{"compound": "Ag7Pb", "space_group": "Fm-3m", "method": "PET-OMat-S (machine-learned potential)", "longitudinal sound velocity vl (polycrystalline) [km s⁻¹]": 2.911, "vt (polycrystal) [km s⁻¹]": 1.075, "Debye temperature ΘD from the average sound velocity [K]": 135.7}
{"compound": "SnS2", "space_group": "P21/c", "method": "r2SCAN meta-GGA", "calculated band gap [eV]": 2.23, "experimental value": "SnS2 (hexagonal, P-3m1): band gap 2.3 eV"}
{"compound": "BaSrGa4O8", "space_group": "P1", "method": "MACE-MPA-0 (machine-learned potential)", "G_VRH [GPa]": 31.86, "VRH-averaged elastic modulus E [GPa]": 81.05, "ν_VRH": 0.272, "longitudinal sound velocity vl (polycrystalline) [km s⁻¹]": 4.642, "vt (polycrystal) [km s⁻¹]": 2.597, "Debye temperature ΘD from the average sound velocity [K]": 342.5}
{"compound": "Sr3Mg4Y", "space_group": "P4/mmm", "method": "HSE06 hybrid DFT", "c33 [GPa]": 33.35, "c44 [GPa]": 23.83, "ν_VRH": 0.213, "longitudinal sound velocity vl (polycrystalline) [km s⁻¹]": 4.140, "vt (polycrystal) [km s⁻¹]": 2.499, "Debye temperature ΘD from the average sound velocity [K]": 252.2}
{"compound": "In3GaAl2N6", "space_group": "Cm", "method": "r2SCAN meta-GGA", "density ρ [g cm⁻³]": 5.892, "average nearest-neighbour interatomic distance [Å]": 1.963, "unit-cell parameter a [Å]": 11.59, "unit cell dimension b [Å]": 6.618, "c-axis length [Å]": 9.959, "angle β between the conventional lattice vectors a and c [°]": 125.4}
{"compound": "Rh", "space_group": "Fm-3m", "system": "+2% biaxial strain in the (110) plane", "method": "DFT-LDA", "density of states within about 0.2 eV of the Fermi energy [states/eV per atom]": 1.404, "mean magnitude of the group velocity on the Fermi surface [10⁵ m/s]": 5.739}
{"compound": "WCr2PtP", "space_group": "P4/mmm", "method": "r2SCAN meta-GGA", "heat of formation [eV atom⁻¹]": 0.53}
{"compound": "BiTe", "space_group": "P63/mmc", "method": "GFN1-xTB (tight binding)", "volume [Å3/atom]": 38.7, "experimental value": "BiTe (P-3m1): volume 33.89 Å³/atom (diffraction)"}
{"compound": "TaAs2", "space_group": "C2/m", "system": "+2.25% shear strain between [010] and [001]", "method": "r2SCAN meta-GGA", "average nearest-neighbour interatomic distance [Å]": 2.596, "shortest As–X distance (X in the first shell) [Å]": 2.432, "longest As bond length in the first coordination shell [Å]": 2.902}
{"compound": "RhCu3Al4", "space_group": "P4/mmm", "method": "MACE-MPA-0 (machine-learned potential)", "c44 [GPa]": 81.15, "ν_VRH": 0.358}
{"compound": "Fe4CoNi15", "space_group": "P4/mmm", "system": "12 GPa", "method": "r2SCAN meta-GGA", "calculated band gap [eV]": 0.00}
{"compound": "NiRu7", "space_group": "P-6m2", "method": "DFT (PBEsol)", "volume [Å3/atom]": 13.0}
{"compound": "BaSrLi2P2", "space_group": "P-3m1", "method": "MACE-MPA-0 (machine-learned potential)", "remark": "without LO-TO splitting", "top zone-centre optical mode [cm^-1]": 324}
{"compound": "MgTlO6Br", "space_group": "P312", "method": "r2SCAN meta-GGA", "density of states within about 0.4 eV of the Fermi energy [states/eV per atom]": 0.445}
{"compound": "C3NH5Cl", "system": "ultrathin sheet", "method": "rVV10", "electron affinity χ [eV]": 2.65}
{"compound": "Al4NbGa3", "space_group": "I4/mmm", "method": "DFT (PBEsol)", "heat of formation [eV atom⁻¹]": -0.03}